minium (Pb3O4) (with r2SCAN cell and atomic positions) was studied in G0W0 from r2SCAN, where its calculated direct gap Eg^dir equals 2.59 eV.
perovskite RbMnF3 [Pm-3m] was studied in HSEsol, where its unit-cell parameter a equals 4.198 Å. In the lab, it shows a = 4.25 Å.
Within PBE0, hexagonal YAlO3 [P63/mmc] is found to have a unit-cell parameter a of 3.453 Å and a unit-cell parameter c of 11.331 Å. Experimentally, it has a = 3.678, c = 10.52 Å (hexagonal).
L12 ScAl3 was studied in vdW-DF3-opt2, where its formation energy per atom equals -0.5 eV atom⁻¹. Experiment gives it a formation enthalpy of -174 kJ/mol (L12 ordered cubic, 300 K).